{"formula": "CaCO3", "sg": "Pnma", "expt.": "a = 5.742, b = 4.961, c = 7.97 Å (diffraction, on the paper's own axes), density 2.94 g/cm³ (aragonite, specific gravity)", "xc": "DFT-r2SCAN", "a [Å]": 6.601, "unit cell dimension b [Å]": 8.517, "c-axis length [Å]": 4.443, "density [g/cc]": 2.662, "average distance from each atom to its closest neighbor [Å]": 1.504, "average distance from Ca to its 6 nearest neighbors [Å]": 2.368}
{"formula": "TiVO₄", "sg": "Cmcm, No. 63", "xc": "DFT (LDA)", "density of states N(E) averaged over approximately EF ± 0.4 eV [states/eV per atom]": 0.498, "largest local spin magnetic moment μ_spin [μ_B]": 0.000}
{"formula": "NiAgCu₂(1 0 0) slab", "sg": "I4̄m2, No. 119", "case": "3.7 Å thick layer", "xc": "DFT-r2SCAN", "work function Φ [eV]": 4.55}
{"formula": "AlN (aluminum nitride)", "sg": "F4̄3m, No. 216", "case": "(1 1 0) face, 10.8 Å thick layer", "expt.": "AlN (wurtzite, P63mc): electron affinity 1.9 eV (298 K)", "xc": "DFT-PBE", "conduction band minimum below the vacuum level [eV]": 2.87}
{"formula": "ordered Mg₀.₅Zn₀.₅Te(112̄0) slab", "sg": "R3m, No. 160", "case": "4.4 Å thick layer", "xc": "PW91", "calculated bandgap [eV]": 2.62}
{"formula": "NiAl₂(0 0 1) slab", "sg": "Immm, No. 71", "case": "4.0 Å thick layer", "xc": "MACE-MPA-0 (machine-learned potential)", "γ_surf [J m⁻²]": 1.33}
{"formula": "WMoP₂As₂", "sg": "Cm, No. 8", "case": "arsenic-site tellurium (TeAs) (5-fold site), dopant: Te, 12.5%", "xc": "DFT (LDA)", "density of states N(E) averaged over approximately EF ± 0.4 eV [states/eV per atom]": 0.287}
{"formula": "BiSbTe3", "sg": "R3m", "case": "sheet, 1 layer", "xc": "PET-OMat-S (machine-learned potential)", "remark": "doubtful: it includes the strain energy of another functional's geometry", "ΔEf [eV atom⁻¹]": -0.17}
{"formula": "SnSSe", "sg": "P3m1, No. 156", "case": "2D sheet, layer count 4", "xc": "HSE06@PBE", "remark": "doubtful", "ionization energy [eV]": 6.67}
{"formula": "CdHgZnTe₃", "sg": "P1, No. 1", "case": "tellurium-site arsenic (AsTe) (site 1 of 6), on 1 of 18 sublattice sites", "xc": "DFT-PBE", "remark": "doubtful: it includes the strain energy of another functional's geometry", "ΔE_sub [eV]": 1.11}
{"formula": "Ba₂NbSnO₆", "sg": "P4/mmm, No. 123", "case": "neutral oxygen monovacancy (VO) (next to 2 Sn), 30-atom simulation cell, with respect to the elemental phases", "xc": "MACE-MPA-0 (machine-learned potential)", "formation energy E_f [eV]": 3.55}
{"formula": "NiSi (nickel monosilicide)", "sg": "Pmmn, No. 59", "case": "(0 0 1) face, 18.7 Å thick layer", "xc": "DFT-PBE", "density of states N(E) averaged over approximately EF ± 0.2 eV [states/eV per atom]": 0.351}